DFT results

Task: estimate the PBEsol+D3 result for orthorhombic Hg1 In1 O1 (Cmme).
Answer: calculated energy band gap 0.0 eV

Task: estimate the r²SCAN result for Ag6BiPO8 (R3).
Answer: mean atomic volume 15 Å3/atom

Task: estimate the OFR2 result for cubic Co2 Zn1 Zr1 (Fm-3m).
Answer: mean atomic volume 13 Å3/atom

Task: estimate the r2SCAN+rVV10 result for Ga3Al3P4N2 (P3m1) (remark: doubtful: the gap is so narrow that the bands may be inverted).
Answer: conduction-band effective mass 0.18 m₀

Q: What does GGA-PBEsol give for monoclinic violet tungsten oxide (+0.75% biaxial strain in the (001) plane)?
A: The mean atomic volume is 13 Å3/atom.
As measured, unstrained W18O49 (P2/m) has a volume of 13.16 Å³/atom (diffraction).

Task: estimate the MN15-L result for tetragonal As1 In3 P2 (I4/mmm).
Answer: DOS near EF (about ±0.2 eV) 0.490 states/eV per atom

Q: What does DFT-LDA give for monoclinic B2 Ge2 H12 N2 (P21/c) (remark: doubtful: it includes the strain energy of another functional's geometry)?
A: The heat of formation is -0.3 eV atom⁻¹.

Task: estimate the GGA-PBEsol result for LaSeF (P63/mmc) (+1% biaxial strain in the (0001) plane) (remark: without LO-TO splitting).
Answer: highest optical phonon frequency at Γ 289 cm^-1

Q: What does GGA-PBEsol give for La6CoSn2 (P-62m) (-0.75% biaxial strain in the (0001) plane)?
A: The DOS near EF (about ±0.2 eV) is 1.273 states/eV per atom, the E(ε) − E(0) is 0.676 meV/atom and the average in-plane stress (σxx + σyy)/2 (tensile > 0) is -0.568 GPa.

Task: estimate the GGA-PBEsol result for hexagonal Se2 Tl1 Yb1 (P63/mmc).
Answer: single-crystal elastic constant C33 86.98 GPa, single-crystal elastic constant C44 27.06 GPa, Voigt-Reuss-Hill Poisson ratio ν_VRH 0.266, vL (polycrystal) 3.129 km/s, transverse sound velocity vt of the polycrystalline aggregate 1.767 km/s and Debye characteristic temperature from elastic data 195.3 K

Task: estimate the SevenNet-0 (machine-learned potential) result for tetragonal K2 Se4 Sn1 Zn1 (I-42m).
Answer: bulk modulus 18 GPa

Task: estimate the r2SCAN+rVV10 result for SnWSe4 (P2/m).
Answer: mean atomic volume 24 Å3/atom

Task: estimate the GGA-PBEsol result for HfMnCoPt (Pmmm).
Answer: DOS near EF (about ±0.2 eV) 0.619 states/eV per atom, average Fermi velocity 3.649 10⁵ m/s, spin polarization near EF -64.98 % and maximum site-projected spin moment 3.136 Bohr magnetons

Q: What does BLYP give for YSn2 (P6/mmm)?
A: The mean atomic volume is 29 Å3/atom.

Q: What does HSE give for monoclinic Al5 As5 In1 Sb1 (Cm) (-0.8% uniaxial strain along [010])?
A: The mean atomic volume is 25 Å3/atom.

Q: What does DFT-LDA give for tetragonal Ca1 Co1 Sb2 (P4/nmm)?
A: The mean atomic volume is 21 Å3/atom.